Formula; Space group; System; Functional; Remark; Result; lab value
WLi₄O₄; I4/mmm; -; LDA; doubtful; hole effective mass mh* harmonically averaged over directions 0.250 m0; -
Fe₂Hf₃Si₃; Cmcm; -; GGA-PBE; -; calculated gap between occupied and unoccupied bands at the sampled k-points (may overestimate the band gap, reported as 0 below 0.1 eV) 0.00 eV; -
Ni₂MnCo₂Fe₅; P4/mmm; uniaxial ε_[100] = -3%, ε⊥ = 0; CHGNet 0.3.0 (machine-learned potential); -; "energy relative to the unstrained structure 4.004 meV/atom; applied uniaxial stress (σ > 0 for tension) -3.583 GPa"; -
AlGaIn₂S₆; P6̄m2; -; PW91; -; CBM effective mass 0.10 m0; -
Nb₅HfCN₅; P3m1; -; LDA; doubtful: it includes the strain energy of another functional's geometry; formation energy from the elements -1.59 eV per atom; -
BiNbO4; Pnna; +4.5% shear strain between [100] and [010]; r²SCAN; -; "energy relative to the unstrained structure 2.469 meV/atom; shear stress 1.354 GPa"; -
thenardite (Na2SO4); Fddd; -; GGA-PBEsol; -; d_max from O to its first coordination shell 1.494 Å; -
HgZnSeTe; R3m; -; GGA-PBEsol; -; formation energy from the elements -0.28 eV per atom; -
inverse spinel nickel cobaltite; Imma; -; PBE+U; -; cell volume per atom 9.9 Å³/atom; -
BiSbTe₃; Cc; -; GGA-PBEsol; -; "cell length a 11.22 Å; unit cell dimension b 7.815 Å; lattice parameter c 7.741 Å; density ρ 7.360 g cm⁻³; mean nearest-neighbour (NN) spacing 2.937 Å; conventional unit-cell parameter β 108.4 deg"; -
TiSnBa₂O₆; P4/mmm; -1.5% (110) biaxial strain; rigid-ion Morse (force field); -; "energy relative to the unstrained structure 4.909 meV/atom; mean biaxial stress (tension positive) -4.009 GPa"; -
KNbO3; Pm-3m; +2% biaxial strain in the (001) plane; GGA-PBEsol; -; "energy relative to the unstrained structure 13.20 meV/atom; mean biaxial stress (tension positive) 8.310 GPa"; -
BeCdSSe; P3m1; -; MACE-MPA-0 (machine-learned potential); -; bulk modulus K 58 GPa; -
chromium vanadate; P4̄2₁m; +1.2% (100) biaxial strain; GGA-PBE; -; cell volume per atom 10.0 Å³/atom; unstrained CrVO4 (Cmcm): volume = 11.38 Å³/atom (diffraction)
Al₂GaN₃; Cm; ordered Cm structure with 50% unlike-atom pairs; GGA-PBE; -; calculated direct gap Eg,dir 3.197 eV; Al2GaN3 (alloy, P63mc): band gap = 4.87 eV (film, optical transmittance and reflectance)
Ca₂F₃Cl; R3m; P = 2 GPa; HSE06@PBE; -; calculated direct gap Eg,dir 7.513 eV; -